Calculated properties

Within PBE+U, orthorhombic GdCo₂SiC [Cmcm] is found to have a formation energy of -0.55 eV per atom. monoclinic Ta₂NbC₃ [C2/m] (C2/m atomic arrangement) was studied in PET-OMat-S (machine-learned potential), where its volume equals 11.3 Å³ per atom. Within DFT (PBE), antifluorite Li₂O is found to have a static dielectric constant of 7.6. When Li2O (Fm-3m) is measured, the static permittivity is 8.06 (by infrared reflectivity, on a single crystal). Within WC, monoclinic Hf₆C₅ [C2/m] is found to have a density of states within about 0.4 eV of the Fermi level of 0.229 states/eV per atom. 1T-HfS₂ was studied in GLLB-SC, where its calculated band gap equals 1.81 eV. In experiments on it, the band gap is 2.0 eV (indirect). trigonal Ag₅HgVO₆ [P3̄1c] was studied in DFT (r2SCAN), where its largest spin moment on one atom equals 0.000 μB. Within optB88-vdW, rhombohedral ordered Sb₂Se₀.₅Te₂.₅ [R3̄m] (remark: doubtful: so small a gap may close between the k-points) is found to have a calculated band gap of 0.03 eV. Within DFT (PBE), tetragonal Ir₂ZnB₂ [I4/mmm] (-2.4% (001) biaxial strain) (remark: without LO-TO splitting) is found to have a highest zone-center phonon frequency of 731 cm⁻¹. Within PET-OMat-S (machine-learned potential), a 2D sheet of Ti₂N₂FBr (biaxial strain ε_∥ = +0.5%) is found to have a lowest optical phonon at the zone centre (negative if imaginary) of -105.6 cm⁻¹. tetragonal BaFe₂HfO₆ [P4/mmm] was studied in revTPSS, where its calculated band gap equals 0.00 eV. MoSSe [P63mc] (+0.8% biaxial strain in the (0001) plane) was studied in PBE+D3(BJ), where its lattice constant a equals 3.236 Å, its lattice constant c equals 12.32 Å, its density equals 6.152 g/cm³, its mean distance to the nearest neighbour equals 2.449 Å, its shortest distance from Se to its first shell of neighbours equals 2.528 Å and its longest distance from Se to its first shell of neighbours equals 2.528 Å. TiSiC2 [P63mc] (+1.5% uniaxial strain along [0001]) was studied in DFT (PBE) (remark: doubtful), where its mean electronic relative permittivity equals 12.92 and its long-wavelength refractive index (mean over directions) equals 3.594. Within DFT (PBEsol), BiSbO4 [Cmmm] is found to have a calculated band gap of 0.85 eV. Within PET-OMat-S (machine-learned potential), 4H-SiC [P63mc] (+1.5% biaxial strain in the (0001) plane, other dimensions held) is found to have an energy relative to the unstrained cell of 8.329 meV/atom and a mean in-plane stress, positive in tension of 8.175 GPa. Within PET-OMat-S (machine-learned potential), trigonal NbWMo [P3m1] (-1% (0001) biaxial strain) is found to have a volume of 16.5 Å³ per atom. diamond-cubic Ge [Fd-3m] was studied in DFT (PBEsol), where its bulk modulus equals 67 GPa. As measured, it has a bulk modulus of 75 GPa (diamond, single crystal, adiabatic). monoclinic Cu₄In₃AlO₈ [C2/m] (+1.5% (001) biaxial strain) was studied in DFT (PBEsol), where its volume equals 12.9 Å³ per atom. Within DFT (PBE), rhombohedral ScInGaAlS₆ [R3] (-1.5% (112̄0) biaxial strain) is found to have an energy relative to the unstrained cell of 3.891 meV/atom and a mean in-plane stress, positive in tension of -2.005 GPa. Within PET-OMAD-S (machine-learned potential), trigonal BeCd₃S₂Se₂ [P3m1] is found to have an elastic constant C44 of 16.15 GPa, a Poisson's ratio (Hill average) of 0.361, a longitudinal speed of sound in a polycrystal of 4.080 km/s, a transverse speed of sound in a polycrystal of 1.901 km/s and an elastic Debye temperature of 222.3 K. tetragonal BaCrSb₂ [I4/mmm] (uniaxial [001] strain of -0.75%) was studied in SevenNet-0 (machine-learned potential), where its energy relative to the unstrained cell equals 0.171 meV/atom and its uniaxial stress, positive in tension equals -0.243 GPa. A 2D sheet of TiSnS₄ (at the lattice parameters of TiSnSe₄) was studied in PBE+SOC, where its calculated smallest direct gap equals 0.650 eV. A 2D sheet of Ga₆Te₃Se₂S was studied in DFT (LDA) (remark: doubtful), where its electron affinity equals 4.30 eV. Within HSE06@PBE, orthorhombic Tl₃NbS₂Se₂ [Fmm2] (-1.2% (001) biaxial strain) is found to have a calculated band gap of 2.27 eV. Within PET-OMAD-S (machine-learned potential), trigonal BeZn₂S₂Se [P3m1] is found to have a volume of 18.5 Å³ per atom.